Calculated properties

| crystal | symmetry | system | theory | remark | result | lab value |
|---|---|---|---|---|---|---|
| Sc2Ti2O7 | C2/m, monoclinic | +0.75% (010) biaxial strain | GGA-PBE | - | electron effective mass m* 3.11 mₑ | - |
| ZrSiO4 | F-43m | - | PBE0 | - | calculated smallest direct gap 7.265 eV | - |
| ordered GeS1.5Se0.5 | - | isolated sheet | GGA-PBEsol | doubtful | conduction band minimum below the vacuum level 5.67 eV | - |
| PbGeO2Te | I4mm | on the lattice of PbSnO2Te | GGA-PBEsol | - | near-Fermi-level density of states (DOS, window half-width ≈ 0.2 eV) 0.545 states/eV per atom | - |
| Pb2ZrNbO6 | P4/mmm | - | SevenNet-l3i5 (machine-learned potential) | without LO-TO splitting | highest Γ-point phonon frequency 619 cm⁻¹ | - |
| hafnium dibromide (HfBr2) | - | isolated sheet | r²SCAN | - | VBM depth below vacuum 4.45 eV | - |
| MoSnS4 | P-3m1 | - | rev-vdW-DF2 | - | lowest zone-center optical phonon frequency (negative if imaginary) 34.33 cm⁻¹ | - |
| Pb2TiSnO6 | P4/mmm, tetragonal | - | r2SCAN+rVV10 | doubtful | directionally averaged hole effective mass (harmonic mean) 0.526 mₑ | - |
| TiSiC2 | P63mc, hexagonal | - | PET-OMat-S (machine-learned potential) | without LO-TO splitting | highest Γ-point phonon frequency 765 cm⁻¹ | - |
| portlandite CaH2O2 | - | +4.5% (0001) biaxial strain | LDA | - | calculated smallest direct gap 3.690 eV | - |
| tantalum pentoxide (Ta2O5) | Cmmm, orthorhombic | +3% strain applied along the [001] axis | GGA-PBE | - | cell parameter a 3.846 Å; b-axis lattice constant 13.11 Å; c 3.993 Å; density ρ 7.290 g/cm³; mean nearest-neighbour (NN) spacing 1.956 Å; min. O–1NN distance 1.904 Å | unstrained Ta2O5 (phase not stated): density 8.2 g/cm³ (given as specific gravity) |
| hexagonal vanadium disilicide | - | -3% (10-10) biaxial strain | r²SCAN | - | calculated band gap E_g 0.00 eV | unstrained VSi2 (P6222): band gap 0 eV (a metal, no gap) |
| HfNbO4 | P-4m2 | at 5 GPa | GGA-PBEsol | - | mean atomic volume 10.3 Å3/atom | - |
| Co2CO | P-6m2, hexagonal | - | SevenNet-0 (machine-learned potential) | - | mean atomic volume 8.8 Å3/atom | - |
| B2 ZnLa | - | - | r²SCAN | - | mean atomic volume 26.5 Å3/atom | volume 26.37 Å³/atom (diffraction) |
| ordered W0.25Mo0.75Se1.25Te0.75 | P3m1, trigonal | pressure: 8 GPa | rev-vdW-DF2 | - | cell parameter a 3.300 Å; c 25.14 Å; density ρ 8.749 g/cm³; mean nearest-neighbour (NN) spacing 2.562 Å; min. Mo–1NN distance 2.514 Å; maximum first-shell bond length around molybdenum 2.689 Å | - |
| W3MoS2Se6 | P3m1 | -2.4% uniaxial strain along [11-20] | GFN1-xTB (tight binding) | doubtful | electron effective mass m* 0.75 mₑ | - |
| CaTiCl5 | C2/c, monoclinic | - | GGA-PBE | - | highest spin moment of any atom 0.890 μ_B | - |
| BiTeCl | P63mc | +1% biaxial strain in the (0001) plane | PBE+D3(BJ) | without LO-TO splitting | highest Γ-point phonon frequency 190 cm⁻¹ | - |
| CLYC (CLYC) | - | +1% (110) biaxial strain | MACE-MPA-0 (machine-learned potential) | - | mean atomic volume 30.6 Å3/atom | unstrained Cs2LiYCl6 (Fm-3m): volume 28.82 Å³/atom (diffraction) |
| tantalum nitride (TaN) | P63mc, hexagonal | - | GGA-PBE | - | near-Fermi-level density of states (DOS, window half-width ≈ 0.2 eV) 0.197 states/eV per atom | - |
| Pb2AlNbO6 | P4/mmm, tetragonal | +2.4% (110) biaxial strain | GGA-PBEsol | - | mean atomic volume 12.5 Å3/atom | - |
| cubic diamond (carbon) | - | -1.5% strain along the [110] axis, no transverse cell relaxation | GFN1-xTB (tight binding) | - | calculated smallest direct gap 5.809 eV | unstrained C (diamond, Fd-3m): smallest direct gap 7.3 eV (298 K) |
| Cd2Zn3S4Se | R3m | - | GGA-PBE | - | directionally averaged hole effective mass (harmonic mean) 0.359 mₑ | - |